DFT results

[DFT-LDA] trigonal selenium in P3221, (0001) in-plane biaxial strain of -1%: mean atomic volume = 22.5 Å^3/atom; vs measured: unstrained Se (P3121): volume 26.10 Å³/atom (diffraction)
[GGA-PBEsol] TiMoRe2 in Fm-3m, (110) in-plane biaxial strain of -2%: mean atomic volume = 14.5 Å^3/atom